{"compound": "NiBi2O6", "space_group": "Pnnm", "method": "DFT (r2SCAN)", "reflectivity R(λ = 589 nm) [%]": 20.49, "real part of the complex refractive index at 589 nm": 2.301, "Im(ñ) at 589 nm": 0.824, "real part of the complex refractive index at 193 nm": 1.571, "Im(ñ) at 193 nm": 0.965}
{"compound": "KLaSn2O6", "space_group": "P4/mmm", "system": "-2.4% [100] uniaxial strain", "method": "DFT (r2SCAN)", "electron effective mass m* [mₑ]": 0.24}
{"compound": "cubic KMnCl3", "system": "4 GPa", "method": "PBEsol+U", "largest local magnetic moment (spin contribution) [Bohr magnetons]": 4.455, "experimental value": "KMnCl3 (orthorhombic, Pnma) at ambient pressure: ordered moment = 3.78 μB (for Mn, 1.4 K)"}
{"compound": "Ti2IrAl5", "space_group": "C2/m", "method": "DFT (r2SCAN)", "mean atomic volume [Å3/atom]": 15.3}
{"compound": "RhPdAs", "space_group": "P4/nmm", "system": "-0.8% [100] uniaxial strain", "method": "DFT (PBEsol)", "mean atomic volume [Å3/atom]": 15.2}
{"compound": "TlAlPo2", "space_group": "I4/mcm", "method": "DFT (LDA)", "calculated direct gap Eg,dir [eV]": 0.233}
{"compound": "CdMnSe2", "space_group": "R3m", "method": "DFT (PBEsol)", "remark": "not the ground state", "largest local magnetic moment (spin contribution) [Bohr magnetons]": 4.294}
{"compound": "AgMnSnSe4", "space_group": "Imma", "method": "hybrid DFT (HSE06)", "remark": "doubtful", "mean atomic volume [Å3/atom]": 24.6}
{"compound": "TaCoPtAl5", "space_group": "Pmm2", "system": "on the lattice of TaCoNiAl5", "method": "DFT (PBEsol)", "Debye temperature from elastic constants [K]": 461.6}
{"compound": "C10H4Br2N4S4", "space_group": "P2_1/c", "system": "2 GPa", "method": "TASK", "directional harmonic mean hole mass ⟨1/mh*⟩⁻¹ [mₑ]": 1.144}
{"compound": "ZrNb4", "space_group": "C2/m", "method": "DFT (PBEsol)", "mean atomic volume [Å3/atom]": 18.3}
{"compound": "LiCuVF6", "space_group": "P312", "method": "DFT (PBEsol)", "DOS near EF (about ±0.2 eV) [states/eV per atom]": 0.684, "spin polarisation in the vicinity of the Fermi level [%]": 100, "largest local magnetic moment (spin contribution) [Bohr magnetons]": 1.360}
{"compound": "CdTaNi2", "space_group": "P4/mmm", "method": "DFT (PBEsol)", "Debye temperature from elastic constants [K]": 302.4}
{"compound": "W5TiN6", "space_group": "P3m1", "method": "TASK", "DOS near EF (about ±0.4 eV) [states/eV per atom]": 0.528}
{"compound": "Cs3RbSe2", "space_group": "I-42d", "method": "TASK", "calculated energy band gap [eV]": 4.25}
{"compound": "TaNb3Pd2Si4", "space_group": "Cm", "method": "hybrid DFT (HSE06)", "enthalpy of formation [eV atom⁻¹]": -0.77}
{"compound": "ScRu2", "space_group": "Fd-3m", "method": "MACE-MPA-0 (machine-learned potential)", "enthalpy of formation [eV atom⁻¹]": -0.33}
{"compound": "Mg3Pd4Cd2", "space_group": "P-3m1", "method": "DFT (PBEsol)", "mean atomic volume [Å3/atom]": 16.4}
{"compound": "Zr6RuIn2", "space_group": "P-62m", "method": "DFT (PBEsol)", "enthalpy of formation [eV atom⁻¹]": -0.33}
{"compound": "BeHg4Se3S2", "space_group": "Imm2", "system": "1 GPa", "method": "SG4", "calculated energy band gap [eV]": 0.00}
{"compound": "Al5N3PAs", "space_group": "Imm2", "system": "biaxial ε∥ = -1%, (010) plane", "method": "DFT (PBEsol)", "mean atomic volume [Å3/atom]": 13.9}
{"compound": "C4H12Si", "space_group": "Pnma", "method": "rVV10", "electron effective mass m* [mₑ]": 0.58}
{"compound": "ZrNb3CrN5", "space_group": "R3m", "method": "MACE-MPA-0 (machine-learned potential)", "enthalpy of formation [eV atom⁻¹]": -0.99}
{"compound": "WSeS", "space_group": "Imm2", "method": "HSE06+D3", "calculated energy band gap [eV]": 1.56, "experimental value": "WSeS (P3m1): optical gap = 1.84 eV (film, 1 layer, photoluminescence band centre)"}